First-principles data

SnBiSbSe₄, sheet / GGA-PBE (remark: doubtful) / electron affinity: 4.98 eV
V₃NiP₄O₁₆ [No. 6] / PBE+U / calculated gap between filled and empty bands at the mesh's k-points, which can be wider than the band gap (0 if under 0.1 eV): 0.82 eV
rock-salt BaS [No. 225] / PET-OMAD-S (machine-learned potential) / volume: 31.9 Å³ per atom [expt.: volume 32.58 Å³/atom (diffraction)]
Si₅GeN₈ [No. 6], +4.5% biaxial strain parallel to (001), zero out-of-plane strain / GGA-PBE / mean electron mass: 0.39 electron masses
hafnium titanium sulfide (HfTiS₄) [No. 119], under 5 GPa pressure / GGA-PBEsol (remark: doubtful) / density of states within about 0.2 eV of the Fermi level: 0.150 states/eV per atom
ScLuTa2O8 [P2] / MACE-MPA-0 (machine-learned potential) / lowest optical phonon at the zone centre (negative if imaginary): 94.53 cm⁻¹
GeTiO₃, sheet / r2SCAN meta-GGA / ionization potential: 6.03 eV
RhCo₃ intermetallic [No. 11], -4.5% biaxial strain parallel to (100), zero out-of-plane strain / DFT-LDA / mean distance to the nearest neighbour: 2.338 Å / shortest distance from Rh to its first shell of neighbours: 2.345 Å / longest distance from Rh to its first shell of neighbours: 2.572 Å
copper tantalum niobium telluride (Cu₆TaNbTe₈) [No. 111], ε_biax = +0.8% in the (110) plane / GGA-PBEsol / strain normal to the (110) plane: -0.475 %
tantalum vanadium nitride (TaVN₂) [No. 156] / GGA-PBEsol / density: 9.298 g/cm³ / mean distance to the nearest neighbour: 1.894 Å / lattice constant a: 3.059 Å / lattice constant c: 5.727 Å / mean distance from the V site to its 4 nearest neighbours: 1.899 Å
BiSbS₂ [No. 156] / PBE+D3(BJ) / energy of formation: -0.35 eV per atom
GeSnSe4, sheet / GGA-PBEsol / mean distance to the nearest neighbour: 2.593 Å / height between the outermost atoms: 3.126 Å / lattice constant a: 3.691 Å / lattice constant b: 6.402 Å / mean distance from the Ge site to its 6 nearest neighbours: 2.581 Å